Simulation summary

InGaO2 [P4mm] was studied in r2SCAN+rVV10, where its average volume per atom equals 15.6 Å^3/atom.
Within WC, orthorhombic PtSi is found to have an average volume per atom of 15.1 Å^3/atom. As measured, it has a volume of 14.95 Å³/atom (diffraction).